monoclinic gallium oxide; r²SCAN; separation between the STH level and the top of the valence band 1.84 eV; hole self-trapping energy 0.68 eV; O-centered hole polaron level depth 1.84 eV
IrTaO₄ (No. 14); HSE; theoretical E_g^dir 1.62 eV; theoretical band gap in the presence of spin-orbit coupling 1.45 eV; calculated density 10.71 g cm⁻³; formation energy with respect to competing phases 54 meV per atom
Mg₂CdTe₃ (No. 9), Li substitutional on Mg (Li_Mg); derived from HSE06, and from the study of a defect (r²SCAN+rVV10, against HSE06's band edges, with one trapped carrier's self-interaction removed); energy distance of the dopant acceptor level from the valence or conduction band edge, whichever is closer 0.51 eV
Cu₃MgGaSnO₆ (No. 5); HSE; theoretical energy band gap 2.32 eV
SrZn₂Ga₂N₄ (No. 83); r²SCAN; magnetic moment per atom 0.00 μ_B/atom
rocksalt lanthanum monoxide; r²SCAN+rVV10; calculated density 7.62 g cm⁻³; formation energy with respect to competing phases -15 meV per atom; energy of cohesion 6.67 eV atom⁻¹; DOS at the Fermi level 0.51 per eV per atom
Re₃Al₂Si₄ (No. 12); GGA-PBEsol; calculated density 10.10 g cm⁻³; formation energy with respect to competing phases 59 meV per atom; DOS at the Fermi level 0.28 per eV per atom
Pb₄B₆O₁₃ (No. 217); a calculation of effective masses (r²SCAN on HSE06's structure, without spin-orbit coupling); m*_DOS,e 0.86 m0; density of states effective mass of holes m_dh 22.89 m0; average hole effective mass 8.29 m0; minimum energy separation to the next conduction band for states near the CBM 0.00 eV; minimum directional electron effective mass 0.55 m0; maximum directional electron effective mass 0.55 m0
AgTa₄S₈ (No. 156); r²SCAN; E_form -1.03 eV atom⁻¹
CALYO (No. 62); HSE; theoretical energy band gap 5.63 eV
NaLaZr₂O₆ (No. 26); r²SCAN; G 76 GPa; Young's modulus (Y) 194 GPa
Ga3O4F (Pnnm); r²SCAN; E_form -2.09 eV atom⁻¹
LuAuO2 (P63/mmc); r²SCAN; E_form -2.42 eV atom⁻¹
Ca₂HfTiO₆ (No. 146); r²SCAN; volume per atom 12.8 Å3/atom
Hg3Cd5P16 (P1); r²SCAN+rVV10; calculated density 4.98 g cm⁻³; formation energy with respect to competing phases 35 meV per atom; energy of cohesion 2.83 eV atom⁻¹
LaPdGe (I41md); r²SCAN; calculated density 7.60 g cm⁻³; formation energy with respect to competing phases 7 meV per atom; energy of cohesion 4.98 eV atom⁻¹; DOS at the Fermi level 0.55 per eV per atom
Gd₂MgBe₂Si₂O₁₀ (No. 14); an estimate of Ce³⁺'s light (r²SCAN+U ΔSCF and a learned potential's force constants); estimated Stokes shift for trivalent cerium 0.18 eV; predicted full width at half maximum of each of the two Ce³⁺ emission sub-bands at room temperature 189 meV
Pb₂Sc₄HfO₁₂ (No. 2); r²SCAN; volume per atom 12.2 Å3/atom
La₂YMgO₅Cl (No. 14); r²SCAN+rVV10; E_form -3.53 eV atom⁻¹
InSiAsO₆ (No. 149); HSE; magnetic moment per atom 0.00 μ_B/atom
vanadium pentoxide (No. 40); r²SCAN; theoretical energy band gap 1.31 eV; vs expt.: V2O5 (Pmmn): band gap 2.3 eV
calcite-type InBO3 (R-3c); r²SCAN; volume per atom 10.5 Å3/atom; vs expt.: volume 10.36 Å³/atom (296 K, diffraction)
NaLiCdSnS4 (Pc), (010) surface, against: water; r²SCAN+rVV10; semilocal IP 5.72 eV; electron affinity (semilocal DFT) 3.33 eV
Mn11RhSe12 (C2/m); r²SCANh; theoretical energy band gap 1.04 eV
(112̄0)-oriented WMo₆Be₆B₈ surface (No. 176); r²SCAN; electron work function 4.40 eV
Na2TaAs2 (Ibam); GGA-PBEsol; E_form -0.30 eV atom⁻¹
Sc₄Hf₇N₁₂ (No. 12); r²SCAN; magnetic moment per atom 0.00 μ_B/atom
Nd₃BeAlS₇ (No. 173); r²SCAN; calculated density 4.44 g cm⁻³; formation energy with respect to competing phases 70 meV per atom
(011)-oriented NaSrSbO₄ surface (No. 14); r²SCAN; ionization energy 3.67 eV
cubic lutetium pyrogermanate; HSE; theoretical band gap in the presence of spin-orbit coupling 5.29 eV; formation energy with respect to competing phases 6 meV per atom
CsTa₄Te₆ (No. 2); r²SCAN+rVV10; calculated density 7.45 g cm⁻³; formation energy with respect to competing phases 6 meV per atom; energy of cohesion 5.02 eV atom⁻¹; DOS at the Fermi level 0.28 per eV per atom
BaSrCeO₄ (No. 62), ion: Cu, by: interstitial, directions: 1; a search for hops corrected in HSE06 (with a learned potential, which alone relaxed some or all structures); copper interstitial migration energy along the most favorable pathway (HSE06) 0.88 eV